Computed values

As measured, unstrained Re (P63/mmc) has a resistivity of 17.2 μΩ cm (polycrystal, 273 K, handbook value).
Q: What does PBEsol give for hexagonal close-packed Re ((0001) biaxial strain, ε = -2.4%)?
A: The electrical resistivity at 300 K is 9.9 uOhm cm.

Q: What does PET-OMat-S (machine-learned potential) give for tetragonal Hf2ZrTiN4 in I4/mmm?
A: The lowest optical phonon frequency at Γ (imaginary shown as negative) is 109.9 cm⁻¹.